Computed values

Q: What does HSE06 give for Sc$_2$MnAgC [P4/mmm] (uniaxial [001] strain of +1.5%, laterally clamped)?
A: The net magnetization is 0.00 Bohr magnetons per atom.

Q: What does WC give for TaNi [P4/mmm]?
A: The density of states within about 0.2 eV of the Fermi energy is 0.947 states/eV per atom and the ⟨v$_F$⟩ is 4.442 10⁵ m/s.

Task: estimate the r²SCAN+D3(BJ)-ATM result for Sr$_2$ScO$_3$Cl [P4/nmm] (-1.5% [110] uniaxial strain).
Answer: theoretical band-gap energy 4.58 eV

Q: What does r²SCAN give for KLiSeO4 [F-43m] (remark: doubtful)?
A: The hole effective mass m$_h$* harmonically averaged over directions is 2.296 m_e.

Task: estimate the r²SCAN result for ordered Hf$_{0.5}$Zr$_{0.5}$O$_2$ [I$\bar{4}$m2] (P = 10 GPa).
Answer: atomic volume 13.4 Å³ per atom

Q: What does GGA-PBEsol give for BaSb [C2/m]?
A: The theoretical band-gap energy is 0.00 eV.

Task: estimate the TM result for ScInGaN$_3$ [P3m1].
Answer: E$_f$ -0.66 eV per atom

Task: estimate the PET-OMAD-S (machine-learned potential) result for NaBaAgSnS$_4$ [I$\bar{4}$].
Answer: E$_f$ -0.99 eV per atom

Q: What does r²SCAN give for VW [Fd$\bar{3}$m] (superlattice with 2/2 periodicity)?
A: The density is 13.37 g cm⁻³, the average nearest-neighbor distance ⟨d$_{NN}$⟩ is 2.665 Å, the unit cell dimension a is 6.156 Å, the mean separation ⟨d⟩ between tungsten and its 8 closest neighbors is 2.665 Å and the mean separation ⟨d⟩ between vanadium and its 8 closest neighbors is 2.665 Å.

Task: estimate the PET-OMAD-S (machine-learned potential) result for alpha-Mg.
Answer: G$_H$ 19.65 GPa, Hill Young's modulus E$_H$ 49.76 GPa, second-order elastic constant C$_{11}$ 62.88 GPa, second-order elastic constant C$_{12}$ 25.17 GPa, second-order elastic constant C$_{13}$ 18.91 GPa and second-order elastic constant C$_{33}$ 67.65 GPa
Experimentally, Mg (P63/mmc) has a shear modulus of 16.5 GPa (hcp), a Young's modulus of 44.3 GPa (hcp, polycrystal), a C11 of 59.7 GPa (hexagonal, single crystal, 293 K, ultrasonic), a C12 of 26.2 GPa (experimental value quoted from the AIP Handbook), a C13 of 21.63 GPa (hcp, 160 K) and a C33 of 61 GPa (hexagonal, single crystal, 293 K, isothermal).

Task: estimate the MS1 result for Pd$_4$CuAl$_3$ [P4/mmm] (remark: doubtful: it includes the strain energy of another functional's geometry).
Answer: E$_f$ -0.84 eV per atom

Task: estimate the PET-MAD-S 1.6 (machine-learned potential) result for Ag$_2$CuAl [P4mm] (remark: doubtful: it relaxed to a cell whose proportions differ from the given one's by over 8%).
Answer: atomic volume 15.1 Å³ per atom

Task: estimate the HSE06 result for SrAgGa$_3$ [I4mm].
Answer: density of states within about 0.2 eV of the Fermi energy 0.311 states/eV per atom

Task: estimate the DD-r²SCANH result for Cd$_2$HgSe$_3$ [Imm2].
Answer: theoretical smallest direct gap 1.030 eV

Task: estimate the PBEsol+DMFT result for HfVW [P4/nmm].
Answer: largest long-lived d-shell local moment in the paramagnetic state 0.237 μ_B, largest equal-time local magnetic moment of any d shell 1.835 μ_B and quasiparticle mass enhancement 1/Z 1.103

Task: estimate the HISS result for MoAl2 [Pmmn] (on the lattice of TiAl2).
Answer: density of states within about 0.2 eV of the Fermi energy 0.444 states/eV per atom

Q: What does r²SCAN give for Fr$_2$AsCl$_5$ [I4mm] (under biaxial strain of -0.75% in the (001) plane)?
A: The unit cell dimension a is 7.800 Å, the lattice parameter c is 9.640 Å, the density is 3.954 g cm⁻³, the average nearest-neighbor distance ⟨d$_{NN}$⟩ is 2.723 Å, the minimum first-shell coordination distance d$_{min}$ of Cl is 2.214 Å and the longest Cl–X distance (X = first-shell neighbor) is 2.504 Å.

Task: estimate the PET-OMat-S (machine-learned potential) result for tetragonal SiS$_2$ [I$\bar{4}$2d] (uniaxial [100] strain of +1%, laterally clamped).
Answer: total energy per atom referenced to zero strain 0.326 meV atom⁻¹ and tension-positive uniaxial stress 0.462 GPa

Task: estimate the HSE03 result for Sc$_3$FeRh$_2$ [P4/mmm].
Answer: density of states within about 0.2 eV of the Fermi energy 0.306 states/eV per atom, spin polarization around the Fermi energy 21.95 % and largest local spin magnetic moment μ$_{spin}$ 2.563 μ_B

Q: What does SevenNet-l3i5 (machine-learned potential) give for LiTiPdIn [F-43m]?
A: The B$_0$ is 102 GPa.

Q: What does r²SCAN give for Li2Lu2STe3 [C2]?
A: The theoretical band-gap energy is 2.41 eV.

Task: estimate the PET-OMat-S+D3(BJ) (machine-learned potential) result for Sc$_2$SeSCl$_2$ [Pmm2].
Answer: atomic volume 23.5 Å³ per atom

Task: estimate the rev-vdW-DF2 result for Te2P2Se [R-3m].
Answer: lowest ω$_{opt}$(Γ) (< 0 if imaginary) 60.86 cm-1

Q: What does r²SCAN give for Ca$_8$N$_2$Sb$_2$TeSe [Amm2]?
A: The atomic volume is 25.4 Å³ per atom.

Q: What does TASK give for InAgSe$_2$ [P2/m]?
A: The theoretical band-gap energy is 0.57 eV.
In the lab, InAgSe2 (I-42d) shows a band gap of 1.2 eV (powder, optical band gap).

Task: estimate the r²SCAN result for MnFeGa$_2$ [Fm$\bar{3}$m] (remark: without LO-TO splitting).
Answer: maximum zone-center phonon frequency (no LO-TO splitting) 227 cm-1

Task: estimate the PET-OMat-S (machine-learned potential) result for GaAlBiSb [Cc].
Answer: lowest ω$_{opt}$(Γ) (< 0 if imaginary) 42.64 cm-1

Task: estimate the SevenNet-0 (machine-learned potential) result for Ti$_2$CuPdAl$_2$ [C2/m].
Answer: lowest ω$_{opt}$(Γ) (< 0 if imaginary) 53.28 cm-1

Task: estimate the PET-OMat-S (machine-learned potential) result for trigonal K2RbI3 [P-3m1].
Answer: second-order elastic constant C$_{44}$ 7.48 GPa, ν$_H$ 0.276, longitudinal sound velocity v$_l$ (polycrystalline) 2.319 km/s, polycrystalline transverse sound velocity 1.289 km/s and Θ$_D$ (elastic) 117.3 K

Task: estimate the GGA-PBEsol result for ZrRuPdGa [F$\bar{4}$3m].
Answer: atomic volume 15.6 Å³ per atom

Q: What does GGA-PBEsol give for Ca$_4$Sc$_2$Ga$_4$O$_{13}$ [I$\bar{4}$2m]?
A: The E$_f$ is -2.61 eV per atom.

Q: What does CHGNet 0.3.0+D3(BJ) (machine-learned potential) give for NbN [I4$_1$md] (under biaxial strain of -2.4% in the (001) plane)?
A: The atomic volume is 10.6 Å³ per atom.
When unstrained NbN (Fm-3m) is measured, the volume is 10.47 Å³/atom (diffraction).